With PBE0@PBE, we obtain for the (100) facet of LaSbO$_{4}$ (Pbcn, No. 60) (slab thickness = 8.1 Å) a calculated band gap of 4.94 eV. With GW (G0W0 from PBE), we obtain for KNaSe (potassium sodium selenide) (F$\bar{4}$3m, No. 216) a calculated band gap of 3.35 eV. Experiment gives ZnTe (F-43m) a band gap of 2.26 eV (bulk). Calculations on ZnTe (zinc telluride) with GLLB-SC yield a calculated band gap of 1.81 eV. As measured, bulk Y2O3 (cubic, Ia-3) has a band gap of 5.6 eV. Calculations on the (0001) facet of A-type Y$_{2}$O$_{3}$ (P$\bar{3}$m1, No. 164) (slab thickness = 11.6 Å) with HSE06@PBE yield a calculated band gap of 5.91 eV. With DFT-PBEsol, we obtain for the (11$\bar{2}$0) facet of Hg$_{3}$STe$_{2}$ (P3m1, No. 156) (slab thickness = 8.9 Å) (remark: doubtful: the cells may differ in a second way, such as a distortion that only some of them made, so their differences needn't come from the stated change) a calculated band gap of 0.65 eV. Calculations on GaAl$_{2}$B$_{3}$As$_{6}$ (Cm, No. 8) with rev-vdW-DF2 yield a calculated band gap of 0.30 eV. With DFT-PBEsol, we obtain for the (11$\bar{2}$0) facet of RbAsF$_{6}$ (R$\bar{3}$, No. 148) (slab thickness = 7.6 Å) a calculated band gap of 5.39 eV. As measured, bulk PdSi (B31, Pnma) has a band gap of 0 eV (a metal, no gap). With WC, we obtain for the (100) facet of orthorhombic PdSi (slab thickness = 11.1 Å) a calculated band gap of 0.00 eV. With DFT-PBE, we obtain for a 2D form of GaNbS$_{2}$Se$_{2}$ (Pm, No. 6) (1 monolayer) (remark: doubtful: the gap is so narrow that the bands may be crossed or inverted) a calculated band gap of 0.07 eV. As measured, bulk Zr3Al (Pm-3m) has a band gap of 0 eV (a metal, no gap). With WC, we obtain for the (111) facet of L12 Zr$_{3}$Al (slab thickness = 10.1 Å) a calculated band gap of 0.00 eV. In experiments on bulk Os (P63/mmc), the band gap is 0 eV (a metal, no gap). With DFT-PBEsol, we obtain for the (10$\bar{1}$0) facet of Os (P6$_{3}$/mmc, No. 194) (slab thickness = 7.1 Å) a calculated band gap of 0.00 eV. With DFT-PBE, we obtain for YScAl$_{2}$N$_{4}$ (yttrium scandium aluminum nitride) (R$\bar{3}$m, No. 166) a calculated band gap of 0.52 eV. With HSEsol, we obtain for the (010) facet of Ga$_{2}$AlAs$_{2}$Sb (Imm2, No. 44) (slab thickness = 6.2 Å) a calculated band gap of 0.47 eV. Calculations on a 2D form of WMoSe$_{2}$Te$_{2}$ (Cm, No. 8) (number of layers: 2) with rev-vdW-DF2 yield a calculated band gap of 1.02 eV. With r²SCANh, we obtain for Cs$_{2}$AuCuO$_{2}$ (cesium gold copper oxide) (C2/m, No. 12) a calculated band gap of 2.03 eV. Experiment gives InSe (R3m) a band gap of 1.39 eV (nanostructure, 7 layers, 300 K, Photoluminescence). Calculations on a 2D form of gamma-InSe (R3m, No. 160) (1 monolayer) with PBE+D3(BJ) yield a calculated band gap of 1.63 eV. Calculations on the (001) facet of HfZrO$_{4}$ (hafnium zirconium oxide) (P2$_{1}$/c, No. 14) (slab thickness = 5.4 Å) with HSE03 yield a calculated band gap of 4.81 eV. Experimentally, bulk AlN (hexagonal, P63mc) has a band gap of 6.28 eV (0 K). Calculations on the (001) facet of AlN (aluminum nitride) (Fm$\bar{3}$m, No. 225) (slab thickness = 8.1 Å) with revPBE yield a calculated band gap of 3.45 eV. Calculations on the (001) facet of intermetallic TaW$_{2}$ (Fmmm, No. 69) (slab thickness = 6.7 Å) with DFT-PBEsol yield a calculated band gap of 0.00 eV. When bulk MgSnN2 (alloy, Fm-3m) is measured, the band gap is 2.3 eV. With DFT-PBE, we obtain for the (11-20) surface of MgSnN2 (P-6m2) (5.6 Å film) a calculated band gap of 0.00 eV. Calculations on a (010)-oriented film of intermetallic FeCoNi (thickness: approx. 9 Å, indexing: ordered cell, substitution: Ru for outermost Fe) with DFT (r2SCAN) yield a calculated band gap of 0.00 eV. Calculations on a sheet of Si3H (P-3m1) (2 layers) with HSE06@PBE yield a calculated band gap of 1.50 eV. In experiments on BN (hexagonal, P63/mmc), the band gap is 5.9 eV (monolayer, 298 K, approximate value). Calculations on a sheet of BN (Fmm2) (3 layers) with HSE06@PBE yield a calculated band gap of 5.08 eV. With PW91, we obtain for Ti$_{4}$SiPd (P$\bar{6}$m2, No. 187) a calculated band gap of 0.00 eV. With DFT-PBEsol, we obtain for the (11$\bar{2}$0) facet of Ga$_{3}$PAsSb (P3m1, No. 156) (slab thickness = 4.1 Å) a calculated band gap of 1.44 eV. With DFT-PBE, we obtain for LaGe$_{2}$TaO$_{8}$ (I$\bar{4}$m2, No. 119) a calculated band gap of 3.07 eV. With HSE06@PBE, we obtain for the (11$\bar{2}$0) facet of RbLiO (rubidium lithium oxide) (P6$_{3}$/mmc, No. 194) (slab thickness = 5.1 Å) a calculated band gap of 2.55 eV. Calculations on the (010) facet of intermetallic WMn (Cmmm, No. 65) (slab thickness = 12.8 Å) with DFT-PBEsol yield a calculated band gap of 0.00 eV. When Mg3Bi2 (amorphous) is measured, the optical gap is 0.26 eV (film, 85 K, as deposited, unannealed, optical absorption). Calculations on the (11$\bar{2}$0) facet of alpha-Mg$_{3}$Bi$_{2}$ (P$\bar{3}$m1, No. 164) (slab thickness = 4.7 Å) with HSE03 yield a calculated band gap of 1.26 eV. Calculations on the (11-20) surface of CdHgSeTe (R3m) (4.5 Å film) with HSE06+D3(BJ) yield a calculated band gap of 2.25 eV. In the lab, bulk SiO2 (quartz, P3121) shows a band gap of 9.0 eV (approximate). Calculations on the (100) facet of SiO$_{2}$ (I4$_{1}$/amd, No. 141) (slab thickness = 3.5 Å) with DFT (LDA) yield a calculated band gap of 5.02 eV. When HfO2 (phase not stated) is measured, the band gap is 6.0 eV (gate oxide). Calculations on anatase HfO$_{2}$ with HSE06@PBE yield a calculated band gap of 6.19 eV.